Compound & Symmetry & Functional & Remark & Result & experiment \\
\hline
diamond cubic Si & Fd-3m & r2SCAN meta-GGA & - & lattice constant a 5.443 Å & a = 5.429 Å (diamond, 298 K) \\
orthorhombic Lu-Ni compound LuNi & Pnma & HSE06+D3 & - & lattice constant a 6.551 Å; lattice constant b 4.208 Å; lattice constant c 5.141 Å & - \\
cubic FeCr2O4 (ferrous chromite) & Fd-3m & revPBE & - & lattice constant a 8.453 Å & a = 8.361 Å (spinel) \\
Cd3As2 & I41/acd & revTPSS & - & lattice constant a 12.668 Å; lattice constant c 25.429 Å & a = 12.67, c = 25.48 Å (α, body-centered tetragonal, single crystal, X-ray Weissenberg photographs) \\
cubic NaH (sodium hydride) & Fm-3m & vdW-DF-cx & - & lattice constant a 4.867 Å & a = 4.88 Å (rock salt, X-ray diffraction) \\
monoclinic chromic chloride & - & revPBE+D3 & D3 may have made this false & lattice constant a 5.923 Å; lattice constant b 10.215 Å; lattice constant c 5.997 Å; cell angle β 108.78 degrees & a = 5.967, b = 10.332, c = 6.131 Å (single crystal, 293 K, single-crystal X-ray diffraction, on the paper's own axes) \\
orthorhombic europium indium phosphide Eu3In2P4 & Pnnm & DFT (PBEsol) & - & lattice constant a 6.370 Å; lattice constant b 15.712 Å; lattice constant c 4.239 Å & a = 6.699, b = 16.097, c = 4.271 Å (90 K, diffraction, on the paper's own axes) \\
rock-salt rubidium fluoride & Fm-3m & HSE06 hybrid DFT & - & lattice constant a 5.691 Å & a = 5.66 Å (rock-salt) \\
orthorhombic arsenic anhydride & - & rVV10 & - & lattice constant a 4.739 Å; lattice constant b 8.561 Å; lattice constant c 8.853 Å & a = 4.626, b = 8.45, c = 8.646 Å (diffraction, on the paper's own axes) \\
AlB2-type niobium diboride & - & revTPSS & - & lattice constant a 3.098 Å; lattice constant c 3.297 Å & a = 3.086 Å (hexagonal) \\
B2 PdAl & Pm-3m & r2SCAN0 & - & lattice constant a 3.036 Å & a = 3.036 Å (β) \\
monoclinic barium tantalum selenide Ba3Ta2Se9 & P21/c & LAK & - & lattice constant a 7.553 Å; lattice constant b 12.764 Å; lattice constant c 18.020 Å; cell angle β 97.43 degrees & a = 7.358, b = 12.374, c = 17.593 Å (monoclinic Ba3TM2Se9 type, 273 K, single-crystal XRD, on the paper's own axes) \\
monoclinic B3KO9Zn4 & P2/c & vdW-DF3-opt2 & - & lattice constant a 6.880 Å; lattice constant b 5.012 Å; lattice constant c 12.466 Å; cell angle β 92.35 degrees & - \\
orthorhombic potassium copper niobium sulfide K2CuNbS4 & Fddd & revPBE+D3 & - & lattice constant a 5.510 Å; lattice constant b 12.766 Å; lattice constant c 22.584 Å & a = 5.585, b = 13.132, c = 23.126 Å (diffraction, on the paper's own axes) \\
cubic lanthanum selenide La3Se4 & I-43d & r2SCAN0 & - & lattice constant a 9.081 Å & a = 9.06 Å (diffraction) \\
orthorhombic LaTe3 (lanthanum tritelluride) & Cmcm & DFT (PBE) & - & lattice constant a 4.439 Å; lattice constant b 28.028 Å; lattice constant c 4.432 Å & a = 4.404, c = 4.421 Å (single crystal, synchrotron X-ray diffraction, on the paper's own axes) \\
GdRh2Si2 & I4/mmm & LAK & - & lattice constant a 4.088 Å; lattice constant c 10.070 Å & a = 4.042, c = 9.986 Å (ThCr2Si2-type tetragonal, powder X-ray diffraction) \\
tetragonal thallium cadmium tin selenide Tl2CdSnSe4 & I-42m & BLYP & - & lattice constant a 8.618 Å; lattice constant c 7.196 Å & a = 8.048, c = 6.857 Å (X-ray diffraction) \\
Y2C electride & R-3m & B3LYP & - & lattice constant a 3.657 Å; lattice constant c 18.241 Å & a = 3.625, c = 17.964 Å (diffraction) \\
Al (aluminium) & - & PBE+D3 & - & lattice constant a 3.981 Å & a = 4.05 Å (fcc, 298 K, X-ray diffraction) \\
AlSb (aluminium antimonide) & - & DFT (PBE) & - & lattice constant a 6.225 Å & a = 6.136 Å (sphalerite, 298 K) \\
cubic double perovskite barium zinc tungstate & - & r2SCANh & - & lattice constant a 8.109 Å & a = 8.122 Å (experimental value quoted from Iwakura et al.) \\
Heusler Cu2InMn & - & r2SCAN+D4 & - & lattice constant a 6.145 Å & a = 6.206 Å (L21, 298 K) \\
orthorhombic rubidium copper vanadium sulfide Rb2CuVS4 & Fddd & PBE+D3 & - & lattice constant a 5.394 Å; lattice constant b 13.205 Å; lattice constant c 23.121 Å & a = 5.448, b = 13.31, c = 23.431 Å (X-ray diffraction, on the paper's own axes) \\
perovskite YTiO3 & Pnma & LAK & - & lattice constant a 5.760 Å; lattice constant b 7.662 Å; lattice constant c 5.361 Å & a = 5.672 Å (295 K, X-ray diffraction, on the paper's own axes) \\
A15 triniobium aluminide & Pm-3n & r2SCANh & - & lattice constant a 5.170 Å & a = 5.187 Å (Cr3Si type) \\
Sr2CuO2Br2 & I4/mmm & revPBE+D3 & - & lattice constant a 3.994 Å; lattice constant c 16.884 Å & a = 3.991, c = 17.136 Å (diffraction) \\
baghdadite (Ca3O9Si2Zr) & - & DFT (PBE) & - & lattice constant a 7.431 Å; lattice constant b 10.303 Å; lattice constant c 10.505 Å; cell angle β 91.17 degrees & - \\
beta-beryllium diiodide & - & SCAN & - & lattice constant a 12.603 Å; lattice constant c 21.169 Å & a = 12.19, c = 21.325 Å (diffraction) \\
B2 LaMg & - & r2SCANh & - & lattice constant a 3.983 Å & a = 3.965 Å (CsCl type, 298 K) \\
Sc5Pb3 & P63/mcm & DFT (PBE) & - & lattice constant a 8.562 Å; lattice constant c 6.199 Å & a = 8.467, c = 6.158 Å (diffraction) \\
kagome-staircase nickel orthovanadate & - & PBE0 & - & lattice constant a 5.926 Å; lattice constant b 11.380 Å; lattice constant c 8.229 Å & a = 5.933, b = 11.385, c = 8.239 Å (diffraction, on the paper's own axes) \\